First-principles data

Crystal & Space group & Theory & Result & measured \\
\hline
LiSbO2 & C2/c & r2SCAN, of the electrons alone, at long wavelengths & RI 2.191; double refraction 0.351 & - \\
monoclinic C2N2S3Zr & C2/m & r²SCAN & high-frequency dielectric constant 4.74 & - \\
orthorhombic CaSiSr & Pnma & the Wannier-Mott model (on r2SCAN's masses and permittivity) & excitonic binding energy EB from the Mott–Wannier model 0.014 eV; effective Bohr radius of the Mott-Wannier exciton 42.0 angstrom & - \\
hexagonal barium monoaluminate & P6_322 & r²SCAN & ε_elec from r2SCAN 2.85 & - \\
rhombohedral sodium magnesium hydride & R-3c & r²SCAN & V/N 11.0 Å^3/atom & NaMgH3 (Pnma): volume = 11.39 Å³/atom (diffraction) \\
monoclinic Cs2NaS4Sb & C2 & r2SCAN+rVV10 & calculated minimum direct energy gap 2.60 eV & - \\
NaPdAs & Cmcm & r²SCAN & magnetic moment 0.00 μ_B/atom & - \\
hexagonal As2Ne & P6_3/mmc & r2SCAN+D4 & CBM effective mass 0.33 m₀ & - \\
orthorhombic antimony selenobromide & Pnma & HSE & calculated E_gap 1.85 eV & band gap = 1.84 eV (SbSI type) \\
tetragonal H2PdRa & P4/mbm & r2SCAN+rVV10 & enthalpy of formation -0.52 eV/atom & - \\
AlGeP & Imm2 & HSE & high-frequency dielectric constant 9.77; lowest zone-center optical phonon frequency 106 1/cm; highest Γ-point phonon frequency including LO–TO splitting 465 1/cm & - \\
orthorhombic CdClI & Pna2_1 & r²SCAN & V/N 38.0 Å^3/atom & - \\